Debye temperature: theory against experiment

Fe2SiO4 olivine. Calculations give 487 K with r2SCAN+U. Measurements give 691 K (olivine (α), 350 to 700 K, calorimetric, mean over 350-700 K, from heat capacity).

CeMg2Si2-type BaPd2As2. Calculations give 234 K with r2SCAN meta-GGA. In the lab it is 259 K (calorimetric, low-temperature heat capacity) and 248 K (CeMg2Si2-type, primitive tetragonal, single crystal, calorimetric, low-temperature heat capacity).

In2Bi (P63/mmc). Calculations give 124 K with r2SCAN+rVV10. Measurements give 92 K (single crystal, calorimetric, normal-state specific heat in 0.5 T).

Nd3Ga5O12 (Ia-3d). Calculations give 514 K with r2SCAN meta-GGA. Experiment gives 512.2 K (garnet, 293 K, from elastic constants, from room-temperature elastic constants), 513.4 K (garnet) and 513 K (garnet, from elastic constants).